First-principles data

Compound; Space group; lab value; Method; Remark; Result
As₃PTe₂S₃; P2₁/m, No. 11; -; r2SCAN+D4; -; E_form 0.0 eV per atom
Na₅Li(O₂)₃; P6̄2m, No. 189; -; r2SCAN meta-GGA; -; cell volume per atom 12 Å3/atom
Ba₈CuS; P3̄m1, No. 164; -; r2SCAN meta-GGA; -; "mass per unit volume 3.66 g/cc; cohesive energy per atom 2.77 eV per atom; DOS at the Fermi level 0.96 per eV per atom"
WFeCo₄Ga₂; I4₁/amd, No. 141; -; r2SCAN meta-GGA; -; net magnetic moment μ 1.0 μ_B/atom
Na₂ZrCl₆; P321, No. 150; -; HSE06 hybrid DFT; -; computed direct band gap 4.97 eV
RbSrCl₃; Pnma, No. 62; -; DD-r2SCANH with spin-orbit coupling; -; smallest vertical gap relative to the band gap Eg, both from DD-r2SCANH 0.00 eV
Li4MgNiSn2; R3m; -; r2SCAN meta-GGA; -; cell volume per atom 16 Å3/atom
(H₃O)Cl₅; Cm, No. 8; -; r2SCAN+D4; -; cell volume per atom 19 Å3/atom
CaMg₅N₄; P3̄m1, No. 164; -; r2SCAN meta-GGA; -; cell volume per atom 12 Å3/atom
C15 CaNi2; Fd-3m; -; r2SCAN meta-GGA; the magnetic order is undecided; "maximum local moment m_max 0.25 μB; saturation magnetisation μ_0M_s 0.10 T; abs((N_↑ − N_↓)/(N_↑ + N_↓)) at EF 16 %; E(lowest non-FM order) − E(FM) 3 meV per magnetic atom"
BaTi(PO4)2; C2/m; -; r2SCAN meta-GGA; -; bulk modulus 70 GPa
KYS₂; R3̄m, No. 166; volume 25.54 Å³/atom (293 K, diffraction); r2SCANh; -; cell volume per atom 26 Å3/atom
LiGaO₂; I4̄2d, No. 122; LiGaO2 (Pna21): volume 10.75 Å³/atom (diffraction); PBEsol, at 300 K with vibrations; -; mean atomic volume at T = 300 K from the PBEsol functional with lattice vibrations 10.95 Å3/atom
TlCuTe2; I-42d; -; r2SCAN+rVV10; -; net magnetic moment μ 0.0 μ_B/atom
BaSr₂Bi₂; P3̄m1, No. 164; -; r2SCAN meta-GGA; -; E_form -1.1 eV per atom
TiVCN; P4/mmm, No. 123; -; r2SCAN meta-GGA; -; bulk modulus 284 GPa
LiBeF₃; P2₁/c, No. 14; -; an optimally tuned hybrid; -; computed band gap Eg 14.9 eV
Cs₃CuO₃; P6̄2m, No. 189; -; r2SCAN meta-GGA; -; E_form -1.1 eV per atom
BeSiO₃; C222₁, No. 20; -; r2SCAN meta-GGA; -; net magnetic moment μ 0.0 μ_B/atom
MnO₂; I4₁/amd, No. 141; MnO2 (β, P42/mnm): formation enthalpy -520 kJ/mol (298.15 K); r2SCAN meta-GGA; -; E_form -1.9 eV per atom
BaCo₂O₄; Imm2, No. 44; -; r2SCAN+U; -; E_form -1.7 eV per atom
LaIrPtSi₂; P4/nmm, No. 129; -; r2SCAN meta-GGA; -; computed band gap Eg 0.0 eV
Li₂ZrF₆; P3̄1m, No. 162; -; TASK; -; computed direct–fundamental bandgap difference (TASK) 0.07 eV
Cs₂MgPd₃Tl₄; R3̄m, No. 166; -; r2SCAN meta-GGA; -; "mass per unit volume 7.79 g/cc; E_hull (compound itself excluded from the hull) 32 meV atom⁻¹; cohesive energy per atom 2.68 eV per atom; DOS at the Fermi level 0.20 per eV per atom"